Simulation summary

Calculations on C10H4F2O2Se in Pnma with r²SCAN+D3(BJ) yield a volume of 11.4 Å³ per atom. With GGA-PBEsol, we obtain for tetragonal Fe2TlSe2 in I4/mmm, no. 139 a formation energy of -0.21 eV per atom. Calculations on rhombohedral Al2PbZrO6 in R3, no. 146 (ordered R3 structure with 23% unlike-atom pairs) with HSE (remark: doubtful: it includes the strain energy of another functional's geometry) yield an energy relative to the R3 order with 100% unlike pairs of 69.02 meV/atom. Calculations on trigonal ordered Hf0.25Zr0.75P in P3m1, no. 156 with r²SCAN yield a volume of 18.5 Å³ per atom. Calculations on tetragonal Cs2TeCl4I2 in I4/m, no. 87 with vdW-DF3-opt1 (remark: without LO-TO splitting) yield a highest zone-center phonon of 256 cm⁻¹. Calculations on HfZr2S3Se3 in Cm with PET-OMat-S+D3(BJ) (machine-learned potential) yield a volume of 23.1 Å³ per atom. Calculations on monoclinic SbAlCl6 in C2/m, no. 12 ((010) biaxial strain, ε = +0.5%) with r²SCAN50 yield a calculated smallest direct gap of 7.140 eV. With r²SCAN, we obtain for Cd2Zn3SSe4 in R3m a volume of 24.4 Å³ per atom. When YN (Fm-3m) is measured, the smallest direct gap is 1.45 eV (powder, optical absorption edge). With revTPSS, we obtain for rock-salt YN in Fm-3m, no. 225 (remark: doubtful: the gap is so narrow that the bands may be crossed or inverted) a calculated smallest direct gap of 0.554 eV. With GGA-PBEsol, we obtain for rhombohedral In7Te10 in R32, no. 155 ((0001) biaxial strain, ε = -0.75%) an energy relative to the unstrained cell of 0.426 meV/atom and a mean in-plane stress, positive in tension of -0.245 GPa. Calculations on monoclinic Ba4PtPd in C2/m, no. 12 with GGA-PBEsol yield a formation energy of -0.50 eV per atom. Calculations on triclinic C12H10Cl2HgN2O4 in P-1, no. 2 ((001) biaxial strain, ε = -1.5%) with rVV10 (remark: doubtful) yield a hole mass (harmonic mean over directions) of 2.030 m_e. Calculations on cubic CaTiF6 in Fm-3m, no. 225 with r²SCAN-L yield a calculated band gap of 4.84 eV. Calculations on PtPd2Cu9 in P4/mmm with GGA-PBEsol yield a volume of 12.3 Å³ per atom. With GGA-PBEsol, we obtain for tetragonal MnGaGe in P4/nmm, no. 129 (spin-polarized, FM) a formation energy of -0.15 eV per atom. With MS1, we obtain for tetragonal ordered YGa0.5Al0.5 in P4/mmm, no. 123 a density of states within about 0.2 eV of the Fermi level of 0.379 states/eV per atom and a mean Fermi velocity of 5.330 10⁵ m/s. With MACE-MPA-0 (machine-learned potential), we obtain for Fe3Ir3Co8 in Cmmm (-3% uniaxial strain along [010]) an energy relative to the unstrained cell of 5.180 meV/atom and a uniaxial stress, positive in tension of -4.444 GPa. Calculations on monoclinic K2LiCuPbO4 in Cm, no. 8 with r²SCAN yield a density of 5.337 g/cm³, a mean distance to the nearest neighbour of 2.208 Å, a lattice constant a of 12.75 Å, a lattice constant b of 3.424 Å, a lattice constant c of 6.404 Å and a β of the conventional cell of 110.9 °. Calculations on AgGaTe2 in P-4m2 with r²SCAN yield a median energy of the optical transitions of 3.439 eV. Calculations on CaCoRh4P2 in Immm with r²SCAN yield a density of states within about 0.2 eV of the Fermi level of 0.544 states/eV per atom. Calculations on double perovskite Sr2AlTaO6 (+2% strain along the [110] axis, no transverse cell relaxation) with TPSS yield a calculated smallest direct gap of 3.710 eV. Experiment gives Bi2Se3 (R-3m) an electron mass of 0.155 m_e. With rev-vdW-DF2, we obtain for trigonal Bi2Se3 in P-3m1, no. 164 an electron effective mass of 0.12 electron masses. With v2-sregTM, we obtain for trigonal Ba3Au2Zn2P4 in P-3m1, no. 164 (at p = 8 GPa) a density of states within about 0.4 eV of the Fermi level of 0.187 states/eV per atom. Calculations on KAgO2 in Pmmm (-2% biaxial strain in the (001) plane) with HSE yield a lattice constant a of 2.914 Å, a lattice constant b of 3.595 Å, a lattice constant c of 5.958 Å, a density of 4.761 g/cm³, a mean distance to the nearest neighbour of 2.196 Å and a shortest distance from O to its first shell of neighbours of 1.984 Å. With GGA-PBEsol, we obtain for MgAg2TiSe4 in I-4 an elastic constant C13 of 50.49 GPa, an elastic constant C33 of 63.08 GPa, an elastic constant C44 of 11.20 GPa, a Poisson's ratio (Hill average) of 0.417, a longitudinal speed of sound in a polycrystal of 3.712 km/s and a transverse speed of sound in a polycrystal of 1.402 km/s. Calculations on La2Rh4NiAs3 in P-4m2 with DFT-LDA yield a magnetic moment of 0.00 μB per atom. Calculations on rhombohedral Mn2S3 in R-3c, no. 167 (at p = 6 GPa) with r²SCAN yield a magnetic moment of 0.00 μB per atom. With GGA-PBEsol, we obtain for Hf4CrC2Te in P-6m2 (on the lattice of Hf4AlC2Te) a density of states within about 0.2 eV of the Fermi level of 0.398 states/eV per atom, a spin polarisation near the Fermi level of 20.05 % and a largest spin moment on one atom of 2.583 μB. With GGA-PBEsol, we obtain for orthorhombic Zn3MnO4 in Pmmm, no. 47 an elastic Debye temperature of 467.7 K. With r²SCAN+SOC, we obtain for tetragonal RuMn in P4/mmm, no. 123 a density of states within about 0.4 eV of the Fermi level of 1.124 states/eV per atom, a largest spin moment on one atom of 2.621 μB and a largest orbital moment on one atom, in size of 0.007 μB. With r²SCAN+D3(BJ), we obtain for monoclinic C12H8AuN5O3 in C2, no. 5 ((001) biaxial strain, ε = -0.75%) a longest distance from C to its first shell of neighbours of 1.420 Å and a strain normal to the (001) plane of 0.812 %. With SOGGA, we obtain for Cu5Co6Ga in Cmmm a density of states within about 0.4 eV of the Fermi level of 1.137 states/eV per atom, a spin polarisation near the Fermi level of -71.40 % and a largest spin moment on one atom of 1.550 μB.